First-principles data

crystal, symmetry, system, experiment, theory, remark, highest-frequency Γ mode without LO–TO splitting [1/cm]
Li2CdSiSe4, I-4, -, -, DFT (r2SCAN), without LO-TO splitting, 411
GeSi4C5, I-4m2, -, -, DFT (r2SCAN), without LO-TO splitting, 931
Ge₂Sn₄SiC, "Amm2, #38", "+1.6% uniaxial strain along [100], other dimensions held", -, PET-MAD-S 1.6 (machine-learned potential), without LO-TO splitting, 515
MnPd₂Ga, "Fm3̄m, #225", -, -, HSEsol, without LO-TO splitting, 222
Ta₈Al, "I4/mmm, #139", +1% biaxial strain in the (001) plane, -, EAM (force field), without LO-TO splitting, 243
wurtzite cadmium(II) oxide, "P6₃mc, #186", +4.5% biaxial strain in the (10-10) plane, "unstrained CdO (rocksalt, Fm-3m): highest zone-centre phonon = 262 cm⁻¹ (infrared measurements)", DFT (LDA), without LO-TO splitting, 456
Ca₂Cu₂SiGe, "P6̄m2, #187", on the lattice of Ca2Zn2SiGe, -, PET-OMAD-S (machine-learned potential), without LO-TO splitting, 257
Ac₂SeSBr₂, "P4̄m2, #115", +1% biaxial strain in the (001) plane, -, DFT (r2SCAN), without LO-TO splitting, 208
WMoRhRu, "Pmmm, #47", -, -, DFT (r2SCAN), without LO-TO splitting, 225
RbKI₂O₆, "Pm, #6", -, -, SevenNet-0 (machine-learned potential), without LO-TO splitting, 777
ScIrGa₂, "Cmcm, #63", +1.5% uniaxial strain along [010], -, DFT (PBEsol), without LO-TO splitting, 239
NaRbTe, "F4̄3m, #216", -, -, PET-OMAD-S (machine-learned potential), without LO-TO splitting, 105
chalcopyrite cadmium tin phosphide, "I4̄2d, #122", +4.5% shear strain between [001] and [100], -, hybrid DFT (HSE06), without LO-TO splitting, 354
ordered ZnS₀.₈Se₀.₂, "Cm, #8", -, -, DFT (r2SCAN), without LO-TO splitting, 333
La3InO, P4/mmm, -, -, MACE-MPA-0 (machine-learned potential), without LO-TO splitting, 283
SiC, I212121, at 5 GPa, "SiC (3-layer polytype, F-43m) at ambient pressure: highest zone-centre phonon = 795 cm⁻¹ (Raman)", DFT (PBEsol), without LO-TO splitting, 890